Formula  Space group  Theory  Remark  c33 [GPa]  c44 [GPa]  c66 [GPa]  measured
PbFCl-type strontium chlorofluoride  -  r²SCAN+D4  -  78.0  30.5  32.6  C33 = 76.8 GPa (ultrasonic and Brillouin scattering), C44 = 28.7 GPa (ultrasonic and Brillouin scattering), C66 = 31.5 GPa (ultrasonic and Brillouin scattering)
zinc blende mercuric selenide  F-43m, No. 216  vdW-DF3-opt2  -  55.1  19.0  19.0  C44 = 22.7 GPa (zinc blende, 292 K, ultrasound)
strontium nitrate  Pa-3, No. 205  rVV10  -  48.7  19.2  19.2  C44 = 14.32 GPa (single crystal)
rock salt quicklime  Fm-3m, No. 225  DFT (LDA)  -  261  80.0  80.0  C44 = 81 GPa (single crystal, single-crystal ultrasonics)
orthorhombic Y-123  -  revTPSS  -  170  55.3  89.5  -
NaVSi2O6 pyroxene  -  PBE0  -  287  64.1  94.5  -
γ-Ni31Si12  -  DFT-HSE06  -  298  64.9  69.2  -
KNbO3  Pm-3m  DFT-r2SCAN  -  425  101  101  C44 = 90 GPa (cubic perovskite)
lanthanum hexaboride  Pm-3m, No. 221  DFT-r2SCAN  -  493  97.9  97.9  C44 = 90.1 GPa (single crystal, 300 K, sound velocity)
orthorhombic perovskite neodymium scandate  -  rev-vdW-DF2  -  280  86.3  103  -
nickel(II) orthosilicate spinel  -  optB86b-vdW  -  344  84.8  84.8  C44 = 106 GPa (single crystal, 293 K, Brillouin spectroscopy)
Ti3GeC2 MAX phase  -  r²SCAN+rVV10  -  358  143  142  -
orthorhombic ZnSb  Pbca  r²SCAN0  -  106  25.4  41.6  -
wolframite-type manganese(II) tungstate  -  r²SCAN+D3  D3 may have made this false  282  69.0  42.0  -
Ba2YCu4O8  Cmmm  rev-vdW-DF2  -  186  15.5  54.3  -
gadolinium hexaboride  Pm-3m, No. 221  DFT-PBEsol  -  479  50.0  50.0  C44 = 42 GPa (single crystal, 200 K, ultrasonic)
CsCl-type MgAg  -  AM05  -  88.1  55.3  55.3  C44 = 49.4 GPa (beta', single crystal, 200 K)
Y3Ga5O12  Ia-3d  DFT (LDA)  -  298  92.8  92.8  C44 = 95.47 GPa (ultrasonic velocities)
BaV2O6·H2O  P212121, No. 19  DFT (LDA)  -  37.7  15.9  27.3  -
LaPdBi  F-43m, No. 216  rVV10  -  118  26.4  26.4  -
Bi12TiO20  I23  revTPSS  -  123  25.2  25.2  C44 = 24 GPa (295 K)
MnV2O4  Fd-3m  BLYP  -  192  46.7  46.7  -
half-Heusler niobium iron antimonide  -  PBE+U  -  316  67.3  67.3  -
triclinic copper(II) tungstate  P-1, No. 2  B3LYP  -  168  72.9  65.9  -